Simulation summary

We ran HSE06 on BaCoS2O8 [R-3] and found that its theoretical largest eigenvalue gap in the neighborhood of the Fermi level is 5.012 eV, its theoretical HOMO-LUMO energy gap ΔEHL is 5.012 eV and its largest atomic spin magnetic moment is 2.739 Bohr magnetons.

We ran HSE06 on ZnHgSSe [Cm] (under -3% of biaxial strain in the (10-10) plane (on the ordered crystal's own axes)) and found that its theoretical largest eigenvalue gap in the neighborhood of the Fermi level is 1.259 eV and its theoretical HOMO-LUMO energy gap ΔEHL is 1.259 eV.

We ran r²SCAN on the Pd_Cu defect in 3R-copper gallium oxide (dopant: Pd, 14.3%) (remark: doubtful: the moment doesn't fit the electron count, so bands are partly filled on this k-mesh) and found that its theoretical largest eigenvalue gap in the neighborhood of the Fermi level is 0.526 eV and its theoretical HOMO-LUMO energy gap ΔEHL is 0.000 eV. Experiment gives undoped CuGaO2 (R-3m) a band gap of 2.55 eV (powder, optical absorption).

We ran DD-PBE0 on the Cd_In defect in InGaAl2O6 [R-3, rhombohedral] (1 out of 4) and found that its theoretical largest eigenvalue gap in the neighborhood of the Fermi level is 4.427 eV, its theoretical HOMO-LUMO energy gap ΔEHL is 0.000 eV, its total spin moment ms of the cell is 1 Bohr magnetons and its largest atomic spin magnetic moment is 0.131 Bohr magnetons.

We ran r²SCAN on the I_Te defect (site 2 of 3) in ordered ZnS0.25Te0.75 [R3m, rhombohedral] (1 out of 12) and found that its theoretical largest eigenvalue gap in the neighborhood of the Fermi level is 0.899 eV and its theoretical HOMO-LUMO energy gap ΔEHL is 0.000 eV.

When Br substituting for S (next to 1 Ga and 2 In) in InGaS2Se [Cm] (1 in 12) is calculated with HSE06, the theoretical largest eigenvalue gap in the neighborhood of the Fermi level is 1.071 eV and the theoretical HOMO-LUMO energy gap ΔEHL is 0.000 eV.

When a sheet of W3Mo2S10 is calculated with GFN1-xTB (tight binding), the theoretical largest eigenvalue gap in the neighborhood of the Fermi level is 1.777 eV and the theoretical HOMO-LUMO energy gap ΔEHL is 1.777 eV.

We ran LDA on the neutral V_Na defect in NaAg3HfS4 [P-43m, cubic] (simulation box of 36 atoms) and found that its theoretical largest eigenvalue gap in the neighborhood of the Fermi level is 1.212 eV and its theoretical HOMO-LUMO energy gap ΔEHL is 0.000 eV.

We ran HSE06 on CsRbNa2S2 [P4mm, tetragonal] and found that its theoretical largest eigenvalue gap in the neighborhood of the Fermi level is 3.342 eV and its theoretical HOMO-LUMO energy gap ΔEHL is 3.342 eV.

When Gd substituting for Hf in 1T-HfS2 [P-3m1] (1 in 9) is calculated with HISS, the theoretical largest eigenvalue gap in the neighborhood of the Fermi level is 2.008 eV and the theoretical HOMO-LUMO energy gap ΔEHL is 0.000 eV. As measured, undoped HfS2 (1T layered, P-3m1) has a band gap of 2.0 eV.

When Cd2Zn3SSe4 [C2, monoclinic] is calculated with HSE06, the theoretical largest eigenvalue gap in the neighborhood of the Fermi level is 2.042 eV and the theoretical HOMO-LUMO energy gap ΔEHL is 2.042 eV.

We ran RS-DDH on trirutile zinc tantalate and found that its theoretical largest eigenvalue gap in the neighborhood of the Fermi level is 4.835 eV and its theoretical HOMO-LUMO energy gap ΔEHL is 4.835 eV. Experiment gives ZnTa2O6 (Pbcn) a band gap of 4.36 eV.